DFT results

According to r2SCAN0, NaLiHSiB3O8 [No. 14] has a theoretical band-gap energy of 8.36 eV. According to r2SCAN0, GdFeO3 perovskite has a lattice parameter along the a axis of 5.579 Å, a unit cell dimension b of 7.643 Å and a c of 5.329 Å. Experimentally, GdFeO3 (Pnma) has a = 5.598, b = 7.671, c = 5.352 Å (295 K, powder XRD, on the paper's own axes). According to r2SCAN+rVV10, Nd2Te3 [No. 62] has an E_f of -1.74 eV per atom. Experiment gives Nd2Te3 (phase not stated) a formation enthalpy of -1.65 eV/atom (298 K). At the r2SCAN0 level, Li(H2SeO3)(HSeO3) [No. 7] shows a theoretical smallest direct band-gap energy Eg,dir of 7.14 eV. In the lab, Li(H2SeO3)(HSeO3) (Pc) shows an optical gap of 4.9 eV (single crystal, 298 K, approximate value, optical absorption edge). According to rev-vdW-DF2, Ag5SbS4 [Cmc21] has an E_f of -0.12 eV per atom. At the rVV10 level, RbInS2 [No. 15] shows an E_f of -1.01 eV per atom. According to optB86b-vdW, L21 Ru2MnSi has a lattice parameter along the a axis of 5.882 Å. In the lab, it shows a = 5.887 Å (L21, 298 K). According to r2SCAN+D4, zinc-blende ZnS [F-43m] has a compression modulus of 81 GPa. In experiments on ZnS (F-43m), the bulk modulus is 76.9 GPa (zincblende, experimental value quoted from literature). According to r2SCAN0, Sr2AlNbO6 [No. 225] has a cell volume per atom of 11.6 Å³/atom. According to r2SCAN, dimorphite (As4S3) has an E_f of -0.14 eV per atom. At the PBE0 level, tetragonal scheelite BiVO4 [I41/a] shows a theoretical smallest direct band-gap energy Eg,dir of 4.21 eV. According to r2SCAN, BaZnP2O7 [P-1] has an E_f of -2.62 eV per atom.